Calculations on a surface Y atom (bonded to 5 O; 1.4 Å below the adsorbate-free surface's top heavy atom) beside the adsorbed product of the step O-H* + HfCl4 → O-HfCl3* + HCl on hydroxylated bixbyite Y$_{2}$O$_{3}$(111) surface with 3.1 bridging OH groups per nm² (at a coverage of 0.52/nm²) with PBEsol ΔSCF on r2SCAN+rVV10 geometries (remark: its lab check passed, but had no case like this; its calibration, in a metal, may not carry over; the product may have lower forms; less sure for a transition metal in a compound) yield an Y 3d5/2 BE (vs. E$_{vac}$ of the adsorbate-free surface, one-point calibration to experiment) of 160.18 eV.
Calculations on a C atom (in C7H11Ru; bonded to 3 H and C; one of 2 alike) of the adsorbed product of the step O-H* + Ru(EtCp)(dmpd) → O-Ru(dmpd)* + EtCpH (dmpd = 2,4-dimethylpentadienyl) on SiO$_{2}$(101) (α-cristobalite, single SiOH: 4.9 nm⁻²) (at a coverage of 0.61/nm²) with PBEsol ΔSCF on r2SCAN+rVV10 geometries (remark: not checked against measurements; the product may have lower forms) yield a core-level C 1s binding-energy shift (relative to C bonded to 3 H and C in gaseous Ru(EtCp)(dmpd), 1.52 Å from its heavy neighbour) of 0.19 eV.
With DFT-r2SCAN, we obtain for an O atom (bonded to 2 In and 1 Ga at 1.87 to 2.15 Å) in InGaZnO$_{4}$ in a low-density amorphous state at 5.24 g/cm³ (quenched, defect-free, sample ID 6) (remark: such values missed their lab check; a learned potential made the glass) a C_Q(¹⁷O) of 4.22 MHz and a η$_{Q}$ of 0.87.
Calculations on the ligand transfer F* + HCOOH → HCOO* + HF, which hands HCOO to a top Hf atom (originally bonded to 5 F and 3 O) on fluorinated monoclinic HfO$_{2}$($\bar{1}$11) surface at a F coverage of 18.3 nm⁻² (1.31 nm² surface cell) with rev-vdW-DF2//r2SCAN+rVV10 (remark: not checked against measurements; the product has a lower form; the starting site has a lower form; the surface is metastable, as it has a lower form) yield a net reaction energy including product desorption, relative to the separated reactants of 0.62 eV and an energy to desorb the gaseous product of 0.36 eV.
With PW6B95-D3(BJ)//ωB97X-D3(BJ), we obtain for the gas-phase oxidative addition Ir(EtCp) + CH3CH2I → Ir(C2H5)(EtCp)I (remark: the same calculation in ωB97M-V missed its lab check on transition metals' reaction enthalpies; strong spin-orbit coupling is left out) an enthalpy of reaction at 298 K of -385.8 kJ/mol.
With rev-vdW-DF2, we obtain for CO(ads) on O-precovered Ru(10$\bar{1}$5) with an O areal density of 8.9 × 10^14 cm⁻² (surface cell area 1.35 nm²) (remark: this method missed its lab check on clean surfaces; the search may have missed a lower arrangement of the layer) an adsorption energy, with more negative values meaning stronger binding of -1.47 eV and a change in adsorption energy relative to the clean surface (positive = weaker binding) of 0.70 eV.
Calculations on dissociation of adsorbed Al(C$_{2}$H$_{5}$) into Al* and C$_{2}$H$_{5}$* on Al/Ir-terminated IrAl(110) with RPBE//rev-vdW-DF2 (remark: a much lower path may exist) yield an E$_{TS}$ − E$_{IS}$, with the adsorbed reactant as initial state of 1.94 eV.
With ωB97M-V/SMD//B3LYP-D4, we obtain for the aqueous cleavage of the Si-H bond of SiH(SiH3)2-H (a cluster model of silicon) by HF with acetic acid (associative route in 1 M pre-associated etchant with 3 extra explicit solvent waters) (remark: this method missed its lab check) a Gibbs energy of activation at 25 °C taken as the largest increase from the reactants or any preceding minimum of 84.0 kJ/mol and a log10 of the per-bond transition state theory rate in s⁻¹ at 25 °C with 1 M preformed etchant complex of -1.9.
With CCSD(T)//ωB97X-D3(BJ), we obtain for the gas-phase EI fragmentation pathway SiF(OH) + e⁻ → [SiF]⁺ + OH + 2e⁻ (remark: not checked against measurements) a thermodynamic energy threshold E$_{thr}$ at 0 K of 12.87 eV.
With PBEsol ΔSCF on r2SCAN+rVV10 geometries, we obtain for an O atom (bonded to H and C, and to Zr of the surface; donating an H bond to O) of intact adsorbed MeOH on hydroxylated ($\bar{1}$11) surface of monoclinic ZrO$_{2}$ with 4.5 bridging OH groups per nm² (at a coverage of 0.75/nm²) (remark: not checked against measurements; a bond of the surface opens) an O 1s XPS chemical shift referenced to gaseous methanol (O bonded to H and C) of -1.79 eV.
Calculations on the gas-phase reaction Ru(PF3)4 → Ru(PF3)3 + PF3 with r2SCAN-D4//PBE0-D3(BJ) (remark: this method missed its lab check; a ground state's spin is unsure) yield a BDE at 298 K of 188.2 kJ/mol.
With DFT-HSE06, we obtain for a Bi-vacancy complex (v$_{\mathrm{Si}}$–Bi$_{\mathrm{Si}}$) in Si (elemental silicon) (spin magnetic moments of 2 and 1 μB in charge states +1 and 0, respectively) (remark: the spin is unsure; may be a broken-symmetry spin state) a charge-state transition level (+/0) referenced to the VBM of 0.18 eV and a charge-state transition level (+/0) under the CBM of 0.96 eV.
Calculations on the aqueous reaction SiF$_{3}$-N(SiH$_{3}$)$_{2}$ + H$_{2}$F$_{3}$⁻ (Si–N scission, SiN_x cluster model) (3 additional explicit water molecules, 1 M etchant, associative mechanism) with LC-ωPBE-D3(BJ)/SMD//B3LYP-D4 (remark: this method missed its lab check; the change with temperature is unreliable; ωB97M-V's Si-N barriers are far below those from measured etch rates) yield a log10 of the reaction rate per bond in 1/s from the Eyring equation at 80 °C with 1 M etchant of 5.9.
With ωB97M-V//r2SCAN+rVV10, we obtain for acetic acid adsorbed on bare β-Ga2O3(010) (molecular adsorption, coverage 0.73 nm⁻²) (remark: the surface is metastable, as it has a lower form; at best metastable, as a reacted form is lower in r2SCAN+rVV10; a bond of the surface opens) an E$_{ad}$ (negative values indicate attraction to the surface) of -2.18 eV.
Calculations on an oxygen divacancy (v$_{\mathrm{O}}$–v$_{\mathrm{O}}$) in ZnO (zinc monoxide) (spin magnetic moments of 1 and 0 μB in charge states +1 and 0, respectively) with HISS (remark: one charge is never the lowest (negative U); the pair isn't bound at some charges; from an extrapolated curve; such barriers missed their lab check, and real ones can be far lower) yield a height of the crossing point above the initial-state minimum in the configuration coordinate diagram, electron capture at q = +1 of 0.00 eV.
With RPBE, we obtain for the [1$\bar{1}$0] asymmetric tilt boundary Σ9 (552)/($\bar{1}$$\bar{1}$2) in fcc-Al (remark: not checked against measurements) a work of separation, W$_{sep}$ of 1.29 J/m^2.
Calculations on a C atom (in C2H5; bonded to 3 H and C, and to Ti of the surface) of reacted GaEt3 (split into C4H10Ga (on Si and Ti) and C2H5 (on Si and Ti)) on clean C54-TiSi$_{2}$(001) (at a coverage of 0.64/nm²) with r2SCAN ΔSCF on r2SCAN+rVV10 geometries (remark: not checked against measurements; the thin slab distorts; the surface is metastable, as it has a lower form; other products may be lower) yield a C 1s XPS chemical shift from C bound to 3 H and one C in gas-phase Ga(C2H5)3, with the work function of the surface before adsorption added of -1.24 eV, an initial-state part of the C 1s shift (relative to C bonded to 3 H and C in gaseous GaEt3, after adding the adsorbate-free surface's work function) of 1.17 eV and a final-state (screening) part of the C 1s shift (relative to C bonded to 3 H and C in gaseous GaEt3, after adding the adsorbate-free surface's work function) of -2.41 eV.
Calculations on an isolated pair of neutral H and Pb atoms (lowest electronic state found, head-on collision, by centre-of-mass energy) with scalar-relativistic PBE0 (remark: not checked against measurements; lacks spin-orbit coupling, which matters here) yield a r$_{min}$(E = 1 eV) of 1.285 angstrom, a r$_{min}$(E = 3 eV) of 1.196 angstrom, a r$_{min}$(E = 10 eV) of 1.020 angstrom, a r$_{min}$(E = 30 eV) of 0.805 angstrom and a r$_{min}$(E = 100 eV) of 0.567 angstrom.
With a mean-field microkinetic model on optB88-vdW//rev-vdW-DF2 (worse than guessing on published processes), we obtain for thermal atomic layer deposition of Mo on Mo(110) from MoO$_{2}$Cl$_{2}$ and NH$_{3}$, with MoO$_{2}$Cl$_{2}$ dosed first (doses: 10 Pa for 2 s then 100 Pa for 10 s, with 5 s purges) (remark: this model missed its lab check; saturation is unsure, as dense layers rebuild the surface; no growth of Mo, with solid MoN favoured; that may be false, as this functional puts deposition too far uphill) a net Mo gain per ALD cycle at a substrate temperature of 200 °C of 0.00 atoms/nm² and a net Mo gain per ALD cycle at a substrate temperature of 300 °C of 0.00 atoms/nm².
With r2SCAN+rVV10, we obtain for the reaction Si-O + H2O → Si-OH + H-O of one molecule with one Si-O bond in Si$_{27}$C$_{18}$O$_{45}$H$_{54}$ model of porous organosilicate glass (SiCOH) with two methyls for every three silicon atoms (in the activated complex formed at one typical bond 1.63 Å long, with 3 O and 1 C around the attacked silicon and 2 Si around the outgoing oxygen at 133° to the bond) (remark: the glass is a bond-switching model) a partial charge of the attacked silicon from Bader analysis of 3.13 e, a Bader effective charge of the departing O atom of -1.55 e, a Bader effective charge of the O atom originating from the molecule of -1.35 e and a q$_{Bader}$(transferred H) of 0.64 e.
Calculations on the (2 1 0) surface of W (wolfram) in Im$\bar{3}$m (vicinal to (110), no surface reconstruction) with DFT-PBEsol (remark: not checked against measurements) yield a work function φ of 4.39 eV. As measured, it has a work function of 4.38 eV ((210) face).
With r2SCAN-D4//ωB97X-D3(BJ), we obtain for the gas-phase ion-pair formation e⁻ + iPr-amd → (CH3)2CHNCNCH(CH3)2⁺ + CH3⁻ + e⁻ (parent molecule: the neutral radical of the N,N'-diisopropylacetamidinato ligand) (remark: not checked against measurements) a thermodynamic energy threshold E$_{thr}$ at 0 K of 9.17 eV.
Calculations on the aqueous cleavage of the Si-Si bond of Si(OSiH3)2(SiH3)-SiH3 (a cluster model of silicon under its native oxide) by HF (3 additional explicit water molecules, 1 M etchant, associative mechanism) with r2SCAN-D4/SMD//B3LYP-D4 (remark: this method missed its lab check; the change with temperature is unreliable) yield a log10 of the reaction rate per bond in 1/s from the Eyring equation at 80 °C with 1 M etchant of -0.4.
With DFT-HSE06, we obtain for Ce at the Al position in sapphire (aluminum(III) oxide) a d$_{min}$(Ce–O), q = +2 of 2.04 angstrom, a Δr(Ce) from the lattice site, q = +2 of 0.43 angstrom, a d$_{min}$(Ce–O), q = +1 of 2.04 angstrom, a Δr(Ce) from the lattice site, q = +1 of 0.42 angstrom, a d$_{min}$(Ce–O), q = 0 of 2.11 angstrom and a Δr(Ce) from the lattice site, q = 0 of 0.51 angstrom.
Calculations on hexafluorobutadiene adsorbed on TiN(111), with a full layer of O in the places of the next N (coverage 1.08 per nm², intact) with r2SCAN+rVV10 (remark: an idealized termination) yield an E$_{def}$(surface) of 0.00 eV, an adsorbate strain energy (distortion/interaction analysis) of 0.06 eV, an E$_{int}$ between the deformed adsorbate and surface of -0.62 eV and a nonlocal dispersion component of E$_{ads}$ of -0.45 eV.
With r2SCAN+rVV10, we obtain for a vacuum-separated Hf$_{0.5}$Zr$_{0.5}$O$_{2}$ (100) slab containing 8 cation planes and constructed from the tetragonal structure (space group P42/nmc) (indexed using lattice parameters 3.6, 3.6 and 5.2 Å, alternating planes of hafnium and zirconium, uptake of 1 H$_{2}$O per 37 Å² cell on each face) (remark: not checked against measurements; it may have no barrier to the lower form; sensitive to the arrangement of H; only metastable) a cation interlayer relaxation Δd_7,8 vs. bulk (counted from the higher-E$_{vac}$ surface) of -18.5 %.
With optB88-vdW//rev-vdW-DF2, we obtain for HI_ads → H_ads + I_ads on I-precovered Rh(111), with 6.0 × 10^14 I atoms/cm² already on the surface (surface cell area 1.01 nm²) (remark: the same calculation in rev-vdW-DF2 missed its lab check on clean surfaces' barriers; the saddle is mainly another motion than the bond's breaking) an E$_{TS}$ − E$_{IS}$, with the adsorbed reactant as initial state of 0.21 eV and an E$_{a}$,rev (from separately adsorbed products) of 1.10 eV.
With DD-r2SCAN, we obtain for Os on C's site in C in Fd-3m (net spin 0 μB at charge 0 and 1 μB at charge -1) a charge-state transition level (0/-) referenced to the VBM of 5.25 eV and a charge-state transition level (0/-) under the CBM of 0.34 eV.
With HSE06+rVV10 on r2SCAN+rVV10 geometries, we obtain for Cd adatom on suspended graphene with a 5-7 tilt grain boundary (misorientation angle 21.8°) (remark: the same calculation in r2SCAN+rVV10 missed its lab check) an E$_{bind}$ at the most favourable binding site, free-atom reference, positive when bound of 0.18 eV, a saddle-point energy for passing through, measured from the free-atom limit of 10.11 eV, an energy at the global minimum site vs. adatom on the pristine sheet of 0.00 eV and an energy change from an adatom on the pristine sheet to the transition state for crossing the sheet of 10.29 eV.
With DFT-r2SCAN, we obtain for an O vacancy near the interface of monoclinic HfO2(001) on amorphous SiO2 (0.5 Å into the monoclinic HfO2 from interface 2, at a site bonded to 2 Hf + 1 Si) (remark: one site in one model; includes a wider rearrangement of the stack; the same calculation in HSE06 missed its lab check) a U_eff (q = +1) of 0.09 eV and a U_eff (q = 0) of 1.79 eV.
Calculations on the H–C complex (H$_{\mathrm{i}}$–C$_{\mathrm{N}}$) in AlN (aluminium nitride) (charge state 0) with DFT-r2SCAN yield a Bader charge of one Al atom 3.3 Å from the defect center of 2.40 e, a Bader charge of one N atom 3.4 Å from the defect center of -2.40 e, a Bader charge of one N atom 3.6 Å from the defect center of -2.40 e and a mean Bader charge on 2 Al atoms at 4.8 Å from the defect centre of 2.40 e.
Calculations on the O–C complex (O$_{\mathrm{i}}$–C$_{\mathrm{i}}$) in 4H-carborundum (4H polytype, charge +1, spin 1/2, about Cs symmetry, nucleus: C with 2 C at 1.44 to 1.48 Å and 1 Si at 1.72 Å, part of the defect and with the most spin) with r2SCAN on HSE06 geometries yield an integrated spin magnetization in the atom's Voronoi volume of 0.523 electrons.